Computed values

Q: What does GGA-PBEsol give for yttrium scandium indium nitride (YSc2InN4) (Pmmm) (remark: without LO-TO splitting)?
A: The highest optical phonon frequency at Γ is 604 cm^-1.

Task: estimate the rSCAN result for MgMnTe2 (P3m1) (on the lattice of MgZnTe2).
Answer: maximum local spin moment 4.384 Bohr magnetons

Q: What does GGA-PBEsol give for PbSbAsO6 (P-31c) (+2.4% equibiaxial strain in (0001))?
A: The lattice parameter a is 5.263 Å, the length of lattice vector c is 10.54 Å, the crystal density is 6.569 g/cm^3, the avg. NN distance r_NN is 1.975 Å, the shortest bond length from Sb to its first coordination sphere is 2.026 Å and the longest Sb–neighbour distance in the first coordination sphere is 2.026 Å.

Q: What does r²SCAN give for Sr2PbTi3O9 (P4/mmm) (at 4 GPa)?
A: The volume is 11.8 Å³/atom.

Task: estimate the WC result for Hf3TiS8 (P-4m2).
Answer: directionally averaged hole effective mass (harmonic mean) 0.271 m0

Task: estimate the GGA-PBEsol result for ruthenium nickel germanide (RuNi2Ge) (Fm-3m) (constrained to the RuNi2Cd lattice).
Answer: DOS within ~0.2 eV of E_F 1.404 states/eV per atom, mean carrier speed at the Fermi energy 1.866 10⁵ m/s, spin polarization ratio near the Fermi energy -27.86 % and maximum local spin moment 0.575 Bohr magnetons

Task: estimate the GFN1-xTB (tight binding) result for indium aluminum phosphide (InAlP2) (P3m1) (+3% axial strain in the [1-100] direction).
Answer: volume 24.3 Å³/atom

As measured, CrBr2 (monoclinic, C2/m) has a formation enthalpy of -298 kJ/mol.
Task: estimate the DFT-LDA result for chromium bromide (CrBr2) (P-3m1) (remark: doubtful: it includes the strain energy of another functional's geometry).
Answer: formation enthalpy -0.69 eV/atom

Task: estimate the GGA-PBEsol result for magnesium zinc oxide (MgZnO2) (Cm) (-1% equibiaxial strain in (001)).
Answer: electron band mass 0.26 m0

Q: What does optB86b-vdW+U give for zincochromite (ZnCr2O4) (+1.2% equibiaxial strain in (001)) (remark: not the ground state)?
A: The maximum local spin moment is 2.935 Bohr magnetons.

Q: What does SevenNet-0 (machine-learned potential) give for lanthanum ruthenium silicide (LaRu2Si2) (I4/mmm)?
A: The wavenumber of the lowest-lying optical phonon at the Brillouin zone centre (negative if imaginary) is 76.32 cm^-1.

Q: What does GGA-PBEsol give for HfZrNi2Al2 intermetallic (Amm2) (+1% equibiaxial strain in (001))?
A: The longest Zr–neighbour distance in the first coordination sphere is 3.003 Å and the out-of-plane strain ε_⊥ for the (001) orientation is -0.892 %.

Task: estimate the MACE-MPA-0 (machine-learned potential) result for scandium bismuth gallium oxide (ScBi2GaO6) (R-3) (-1% equibiaxial strain in (0001)).
Answer: volume 13.2 Å³/atom

Q: What does PBE+D3(BJ) give for HfSnS4 (P-3m1) (+0.8% biaxial strain in the (0001) plane)?
A: The energy difference ΔE with respect to the unstrained lattice is 1.335 meV/atom and the average in-plane normal stress (+ tensile, − compressive) is 1.266 GPa.

Task: estimate the PBE+D3(BJ) result for SnZnO2 (P4mm) (remark: doubtful: the cell is unstable against strain in DFT).
Answer: second-order elastic constant C11 90.53 GPa, second-order elastic constant C12 84.05 GPa, second-order elastic constant C13 9.25 GPa, second-order elastic constant C33 20.15 GPa and second-order elastic constant C44 -5.26 GPa

Task: estimate the HSE result for ZnSiN2 (R3m).
Answer: calculated VBM–CBM gap 1.84 eV

Q: What does SevenNet-0 (machine-learned potential) give for Pb2ZrNbO6 (P4/mmm) (started as P4/mmm)?
A: The formation enthalpy is -2.18 eV/atom.

Task: estimate the GGA-PBEsol result for titanium niobium silicide (TiNbSi4) (F222) (+1.5% axial strain in the [001] direction).
Answer: volume 14.2 Å³/atom

Task: estimate the GGA-PBEsol result for anatase-type ZrO2 (I41/amd) (-1.5% axial strain in the [001] direction).
Answer: energy difference ΔE with respect to the unstrained lattice 1.385 meV/atom and axial stress under uniaxial loading (tensile positive) -1.921 GPa

Task: estimate the PET-OMat-S (machine-learned potential) result for LuPtGa2 intermetallic (P4/mmm).
Answer: shear modulus (VRH average) 35.24 GPa, modulus of elasticity (Hill average) 94.65 GPa, second-order elastic constant C11 144.2 GPa, second-order elastic constant C12 110.6 GPa, second-order elastic constant C13 68.87 GPa and second-order elastic constant C33 131.6 GPa

Q: What does WC give for lead tin chloride (PbSnCl4) (C2/m) (remark: doubtful: it includes the strain energy of another functional's geometry)?
A: The formation enthalpy is -1.06 eV/atom.

Task: estimate the GGA-PBEsol result for AgCu2Sn intermetallic (P3m1).
Answer: crystal density 8.999 g/cm^3, avg. NN distance r_NN 2.589 Å, lattice parameter a 2.985 Å, length of lattice vector c 8.455 Å and mean Sn-site bond distance (CN = 12) 2.945 Å

Q: What does rigid-ion Morse (force field) give for barium strontium zirconium oxide (BaSr2Zr3O9) (P4/mmm)?
A: The second-order elastic constant C44 is 74.28 GPa, the ν_H is 0.264, the longitudinal acoustic velocity (polycrystalline average) is 7.535 km s⁻¹, the transverse wave speed c_T in a polycrystalline solid is 4.267 km s⁻¹ and the Θ_D (elastic) is 579.1 K.

Measurements on CaSi2 (P-3m1) find a volume of 22.25 Å³/atom (diffraction).
Q: What does PET-MAD-S 1.6 (machine-learned potential) give for CaSi2 (Fm-3m)?
A: The volume is 23.9 Å³/atom.

Task: estimate the HSE result for sodium lithium vanadium oxide (NaLiV2O6) (C2/c) (+2% equibiaxial strain in (001)).
Answer: calculated lowest direct bandgap 4.698 eV

Q: What does optB88-vdW give for CrSeTe (P3m1) (shear strain of +0.75% between the [0001] and [11-20] directions)?
A: The net magnetization is 0.80 Bohr magnetons per atom.

Task: estimate the MS2 result for hafnium vanadium molybdenum silicide (HfVMoSi6) (P2).
Answer: DOS within ~0.2 eV of E_F 0.333 states/eV per atom

Task: estimate the GGA-PBE result for Zr2MnSi4 (Cmcm).
Answer: maximum local spin moment 2.050 Bohr magnetons

Q: What does r²SCAN give for Ag2GeO3 (Pmmn)?
A: The volume is 13.7 Å³/atom.

Task: estimate the GGA-PBEsol result for cubic CsSnI3.
Answer: calculated VBM–CBM gap 0.16 eV

In the lab, CuGaO2 (R-3m) shows a volume of 11.32 Å³/atom (diffraction).
Task: estimate the DFT-LDA result for 2H-CuGaO2 (P63/mmc).
Answer: volume 10.7 Å³/atom

Task: estimate the HSE result for SnMoS4 (P-6m2).
Answer: calculated lowest direct bandgap 1.636 eV